Computed values

With PBEsol, we obtain for a neutral Ru vacancy defect (VRu) (next to 8 Al) in tetragonal TiRu6Al5 (I4/mmm, tetragonal) (supercell size: 24 atoms) a mean density of states in a window of roughly ±0.4 eV centred on EF of 0.690 states/eV per atom.

Calculations on a neutral Ag vacancy defect (VAg) (site 4 of 4) in tetragonal AgAl (I4mm, tetragonal) (supercell size: 24 atoms) with mBEEF yield a mean density of states in a window of roughly ±0.4 eV centred on EF of 0.359 states/eV per atom.

With r²SCAN, we obtain for a neutral Ge self-interstitial (Ge_i) in hexagonal Co7Ge2Si2 (P-6m2, hexagonal) (supercell size: 33 atoms) (remark: doubtful) a total magnetization of the cell of 17.12 Bohr magnetons.

Calculations on the (10-10) face of hexagonal palladium monotelluride (t_film = 14.4 Å) with r²SCAN yield a ⟨dNN⟩ of 2.766 Å, a film thickness (nucleus to nucleus) of 13.05 Å and a shortest nearest-neighbor distance of 2.742 Å.

With r²SCAN+D3(BJ), we obtain for a sheet of Hf2PtS3Se3 (Cm) (2 layers) (remark: doubtful) an ionization energy of 5.97 eV.

Calculations on a neutral N vacancy defect (VN) in cubic HfZr3CN3 (Pm-3m, cubic) (supercell size: 32 atoms) with HSE06 yield a mean density of states in a window of roughly ±0.4 eV centred on EF of 0.261 states/eV per atom.

With HSE06, we obtain for Te at the Se position (TeSe) (site 2 of 2) in trigonal RbSe (P31m, trigonal) (1 out of 18) (remark: doubtful: it includes the strain energy of another functional's geometry) a ΔE_sub of 0.20 eV.

Calculations on cubic Zn4CuNiSe8 (F-43m, cubic) with PBEsol+DMFT yield a computed Eg of 0.00 eV.

Calculations on ZrTaO4 (P-1) with r²SCAN yield a lattice constant a of 4.840 Å, a unit-cell edge length b of 5.776 Å and a c-axis length of 5.802 Å.

Calculations on the (110) face of cubic MnRuNiGa (F-43m, cubic) (t_film = 8.3 Å) with r²SCAN yield a computed Eg of 0.00 eV.

With SevenNet-l3i5 (machine-learned potential), we obtain for hexagonal PdSn (P6_3/mmc, hexagonal) a volume per atom of 20.8 Å³ per atom. Experimentally, PdSn (Pnma) has a volume of 18.74 Å³/atom (diffraction).

Calculations on WAl5 (P6322) with HSE06 yield a mean density of states in a window of roughly ±0.4 eV centred on EF of 0.162 states/eV per atom.

Calculations on the (100) face of tetragonal CsCo2P2 (I4/mmm, tetragonal) (t_film = 3.6 Å) with HSE06 yield a computed Eg of 0.00 eV.

With PBEsol, we obtain for monoclinic RbMgMnCl6 (C2, monoclinic) a Debye temperature from elastic constants of 194.1 K.

Calculations on a neutral Ta-on-Nb antisite in Ta3Nb2N5 (P-6m2) (40-atom cell, from the pure elements) with HSE06 (remark: doubtful: it includes the strain energy of another functional's geometry) yield a defect formation enthalpy ΔHf of -0.01 eV.

With OFR2, we obtain for W at the vanadium position (W_V) in L12 VIr3 (1 out of 8) (remark: doubtful: it includes the strain energy of another functional's geometry) a ΔE_sub of 0.77 eV.

With HSE06, we obtain for Cu substituting for Mg (site 1 of 3) in K2Mg3SiP4 (C2) (1 in 9) a ΔE_sub of 1.93 eV.

With PBEsol, we obtain for the (010) face of monoclinic Cu2HgIn2S5 (Cm, monoclinic) (t_film = 5.9 Å) a surface energy γ of 0.54 J/m2.

Calculations on Cu at the Mg position (CuMg) in chalcopyrite magnesium silicon diphosphide (1 out of 16) with r²SCAN+D3(BJ) yield a total magnetization of the cell of 1 Bohr magnetons and a highest spin moment of any atom of 0.251 Bohr magnetons.

Calculations on C at the B position (CB) (3-fold site) in monoclinic Nb3B4 (C2/m, monoclinic) (1 out of 20) with r²SCAN yield a lattice constant a of 4.563 Å, a unit-cell edge length b of 14.03 Å, a c-axis length of 3.140 Å, a mean distance between the dopant and its 3 nearest neighbours of 1.801 Å and a relative change in mean atomic volume of -0.418 %.

With DD-RSH-CAM, we obtain for orthorhombic Li9Sb2As (Immm, orthorhombic) a computed Eg of 1.41 eV.

With rMS-RPBEl, we obtain for the (110) face of monoclinic Rb2Te5 (C2/m, monoclinic) (t_film = 6.7 Å) a conduction band minimum below the vacuum level of 2.36 eV.

Calculations on the (001) face of orthorhombic MoCoGe (Pnma, orthorhombic) (t_film = 3.5 Å) with r²SCAN+rVV10 yield a surface energy γ of 2.24 J/m2.

Calculations on Sb at the Te position (SbTe) (6-fold site) in orthorhombic Rb2SnTe5 (Fmmm, orthorhombic) (1 out of 20) with HSE06 yield a computed width of the largest electronic gap close to EF of 0.769 eV, a computed HOMO-LUMO gap of 0.769 eV, a total magnetization of the cell of 1 Bohr magnetons and a highest spin moment of any atom of 0.349 Bohr magnetons.